Calculated properties

## Fe4 Sr1 Zr1 (No. 216), at a pressure of 16 GPa
DFT (PBE) results
volume: 14.1 Å³/atom

## Mo1 S8 V1 W2 (No. 25)
GFN1-xTB (tight binding) results
volume: 16.7 Å³/atom

## Au1 Cu1 Sn2 (No. 51)
DFT (PBEsol) results
volume: 20.6 Å³/atom

## Ga1 Se1 Te1 Tl1 (No. 38)
DFT (PBE) results
volume: 30.1 Å³/atom

## Al2 O6 Pb1 Zr1 (No. 121), at a pressure of 15 GPa
DFT (PBEsol) results
volume: 9.7 Å³/atom

## Ca1 O6 Sr1 Zr2 (No. 44), at a pressure of 20 GPa
SevenNet-0+D3(BJ) (machine-learned potential) results
volume: 12.3 Å³/atom

## sulvanite-type Cu3TaSe4 (P-43m)
r2SCAN+D3(BJ) results
volume: 22.0 Å³/atom

## Hg2AsBr (R3m)
RPBE results
volume: 37.8 Å³/atom

## Hf1 Mo1 S4 (No. 187)
r2SCAN+D3(BJ) results
volume: 19.9 Å³/atom

## α-Fe2O3 (R-3c), no spin
DFT (PBEsol) results
volume: 8.4 Å³/atom
experiment: Fe2O3 (R-3c): volume = 10.06 Å³/atom (diffraction)

## Sn9Si7 (Cm)
AM05 results
volume: 28.2 Å³/atom

## Cu2 S3 Sn1 (No. 9)
PET-MAD-S 1.6 (machine-learned potential) results
volume: 20.0 Å³/atom
experiment: volume = 20.11 Å³/atom (diffraction)